DFT results

formula; symmetry; system; lab value; method; calculated band gap [eV]
cubic barium titanium oxide; Pm-3m, #221; -; band gap = 3.41 eV (thermal gap from high-temperature equilibrium conductivity (above 600 C), conductivity minimum vs PO2); LDA (VWN); 1.76
hexagonal PbZnS2; P-6m2, #187; -; -; PBEsol; 0.93
orthorhombic Pb3HfTi2O9; Pmm2, #25; -; -; PBEsol; 2.06
tetragonal LiAuCl2; P4/mmm, #123; -; -; HSE06; 1.70
tetragonal Ba3ZrSn2O9; P4/mmm, #123; under uniaxial strain of +1% in the [001] direction; -; HSE06@PBE; 3.00
trigonal ordered ZnS0.5Se0.5; P3m1, #156; -; -; HSE06; 2.75
hexagonal NbMoCu6; P-6m2, #187; P = 8 GPa; -; PBEsol; 0.00
vacancy-ordered double perovskite cesium hexachlorostannate(IV); -; lattice parameters set to Tl2SnCl6 values; unstrained Cs2SnCl6 (Fm-3m): optical gap = 4.89 eV (powder, diffuse reflectance); r2SCAN0; 4.79
CoGe; Pm-3m; on the lattice of RuGe; unstrained CoGe (P213): band gap = 0 eV (metallic, no gap); PBE; 0.00
ScB7N8; Pmm2; -; -; TPSS; 0.00
baddeleyite-type titanium(IV) oxide; P21/c, #14; -; TiO2 (phase not stated): band gap = 3.0 eV (bulk); PBEsol; 2.28
tetragonal K2Ag2SeTe; P4mm, #99; -; -; HSE06@PBE; 1.44